DFT-r2SCAN predicts that MgO3V (P-1) has a V/N of 10.0 Å^3/atom. Experimentally, MgO3V (Cmmm) has a volume of 13.88 Å³/atom (diffraction).
DFT-r2SCAN gives B2OsRu (Imm2) a G of 201 GPa and a Young's modulus of 507 GPa.